Ti3Ni4Ge2Si2 (space group Immm), -1% biaxial strain in the (001) plane
functional: r²SCAN
cell volume per atom: 13.0 Å^3/atom

Sr2MgH6 (space group P-3m1), +2% uniaxial strain along [11-20]
functional: GGA-PBEsol
reciprocal of the direction-averaged inverse hole effective mass: 0.451 m_0
strain energy: 1.194 meV per atom
uniaxial tensile stress (negative in compression): 1.734 GPa

AuCuSe (space group Cmcm)
functional: GGA-PBEsol
remark: without LO-TO splitting
highest Γ-point phonon frequency: 235 cm-1

beta-gallium(III) oxide
functional: GGA-PBEsol
remark: without LO-TO splitting
highest Γ-point phonon frequency: 733 cm-1
measured: highest zone-centre phonon 766.7 cm⁻¹ (monoclinic beta, single crystal, 300 K, Raman scattering)